First-principles data

Calculations on tetradymite-type Sb2Te2Se (start: HSE06) with G₀W₀@HSE06 yield a min. Eg^dir (G0W0, HSE06 start) of 0.44 eV and a G0W0 offset of the lowest direct gap above the band gap (HSE06 starting point) of 0.00 eV. Experimentally, it has a band gap of 0.34 eV (296 K, optical transmission).
With G₀W₀@HSE06, we obtain for Sc3GaO6 in No. 148 a min. Eg^dir (G0W0, HSE06 start) of 7.66 eV and a G0W0 offset of the lowest direct gap above the band gap (HSE06 starting point) of 0.08 eV.
Calculations on ordered Mg0.5Cd0.5Se in No. 115 with G₀W₀@HSE06 yield a min. Eg^dir (G0W0, HSE06 start) of 3.27 eV and a G0W0 offset of the lowest direct gap above the band gap (HSE06 starting point) of 0.00 eV.
With G₀W₀@HSE06, we obtain for Na2Sn2O3 in No. 199 a min. Eg^dir (G0W0, HSE06 start) of 1.25 eV and a G0W0 offset of the lowest direct gap above the band gap (HSE06 starting point) of 0.12 eV.
With G₀W₀@HSE06, we obtain for ordered Mg0.2Zn0.8S in No. 156 a min. Eg^dir (G0W0, HSE06 start) of 4.17 eV and a G0W0 offset of the lowest direct gap above the band gap (HSE06 starting point) of 0.00 eV.
With G₀W₀@HSE06, we obtain for scheelite-type barium molybdate in No. 88 a min. Eg^dir (G0W0, HSE06 start) of 6.95 eV and a G0W0 offset of the lowest direct gap above the band gap (HSE06 starting point) of 0.00 eV. When it is measured, the optical gap is 4.5 eV (scheelite, powder, ball-milled 5 h at 500 rpm, crystallite size 24 nm, UV-Vis absorption).
With G₀W₀@HSE06, we obtain for SrPr2Si2S8 in No. 9 (remark: 4f levels left out) a min. Eg^dir (G0W0, HSE06 start) of 4.70 eV and a G0W0 offset of the lowest direct gap above the band gap (HSE06 starting point) of 0.00 eV.
Calculations on Ba3PbCl8 in No. 139 with G₀W₀@HSE06 yield a min. Eg^dir (G0W0, HSE06 start) of 7.45 eV and a G0W0 offset of the lowest direct gap above the band gap (HSE06 starting point) of 0.32 eV.
Calculations on AlTa3O9 in C2/c with G₀W₀@HSE06 yield a min. Eg^dir (G0W0, HSE06 start) of 6.22 eV and a G0W0 offset of the lowest direct gap above the band gap (HSE06 starting point) of 0.07 eV.
Calculations on Cd2Zn2TeSe3 in No. 5 with G₀W₀@HSE06 yield a min. Eg^dir (G0W0, HSE06 start) of 2.25 eV and a G0W0 offset of the lowest direct gap above the band gap (HSE06 starting point) of 0.00 eV.
With G₀W₀@HSE06, we obtain for SrIn2P2 in No. 194 a min. Eg^dir (G0W0, HSE06 start) of 1.21 eV and a G0W0 offset of the lowest direct gap above the band gap (HSE06 starting point) of 0.00 eV.
Calculations on BaCdS2 in No. 26 (start: HSE06) with G₀W₀@HSE06 yield a min. Eg^dir (G0W0, HSE06 start) of 2.95 eV and a G0W0 offset of the lowest direct gap above the band gap (HSE06 starting point) of 0.00 eV.